| compound | symmetry | experiment | functional | volume [Å³/atom] |
|---|---|---|---|---|
| intermetallic Ni₇Rh₂Cu | P1̄ | - | r2SCAN | 11 |
| KCdP | P4/nmm | - | r2SCAN+rVV10 | 25 |
| YSc3Ru2 | P4/mmm | - | r2SCAN | 20 |
| iron indium titanium oxide FeIn₃Ti₂O₁₀ | P2₁ | - | r2SCAN+U | 11 |
| Tl2Ba4Cu2HgO10 | I4/mmm | volume 16.53 Å³/atom (diffraction) | r2SCAN+U | 17 |
| zirconium gold phosphide Zr₃AuP | Cmcm | - | r2SCAN | 21 |
| LiAgTe | F-43m | - | r2SCAN | 24 |
| copper zinc fluoride Cu₂ZnF₆ | Pnnm | - | r2SCAN+U | 12 |
| Hf4Zr4In3 | Immm | - | r2SCAN | 22 |
| zirconium iron silicide Zr₃Fe₄Si₄ | Immm | - | r2SCAN | 15 |
| intermetallic ScCu₂In | P6₃/mmc | ScCu2In (Fm-3m): volume 16.09 Å³/atom (diffraction) | r2SCAN | 17 |
| intermetallic NiPd | Pmma | - | r2SCAN | 13 |
| intermetallic La₃Ir₂Ga₉ | Immm | - | r2SCAN | 19 |
| sodium lead telluride Na₂Pb₃Te₄ | C2/m | - | r2SCAN+rVV10 | 37 |
| intermetallic Sr₄Ca₂Bi₅ | Ibam | - | r2SCAN+rVV10 | 35 |
| intermetallic Ti₆MnSn₂ | P6̄2m | - | r2SCAN | 18 |
| RbSrFeBr5 | C2/c | - | r2SCAN+U+rVV10 | 37 |
| lithium platinum aluminum germanide Li₄Pt₂AlGe | P4̄m2 | - | r2SCAN | 14 |
| intermetallic CaCu₄Sn₂ | I4/mcm | - | r2SCAN | 18 |
| Ba₆TeSe₂S₃ | C2/m | - | r2SCAN+rVV10 | 35 |
| potassium protactinium uranium telluride K₂Pa₂UTe₆ | C2/m | - | r2SCAN+rVV10 | 38 |
| potassium sodium niobium selenide K₂NaNbSe₄ | I4̄2m | - | r2SCAN+rVV10 | 29 |
| barium silver scandium selenide BaAgScSe₃ | Pnma | - | r2SCAN+rVV10 | 25 |
| Pd3Pt4In | I4/mmm | - | r2SCAN | 16 |